Q: What does DFT (r2SCAN) give for TiZrSnC (P6$_3$mc) (same cell size and shape as ScZrSnC)?
A: The DOS within ~0.2 eV of E$_F$ is 0.470 states/eV per atom.

Q: What does DFT (PBEsol) give for monoclinic Ag₂GeS₄Zn (Pc) (at the lattice parameters of Ag₂ZnSiS₄) (remark: doubtful)?
A: The average high-frequency dielectric constant is 7.701 and the directionally averaged long-wavelength refractive index is 2.775.

Measurements on Zn3N2 (cubic anti-bixbyite, Ia-3) find an optical gap of 1.31 eV (film, optical transmittance and reflectance).
Task: estimate the DFT (PBEsol) result for Zn$_3$N$_2$ (C2/m).
Answer: calculated energy band gap 0.0 eV

In the lab, CuAlS2 (chalcopyrite, I-42d) shows a band gap of 3.5 eV (direct).
Task: estimate the LDA (VWN) result for CuAlS2 (P63/mmc).
Answer: calculated smallest direct gap 1.497 eV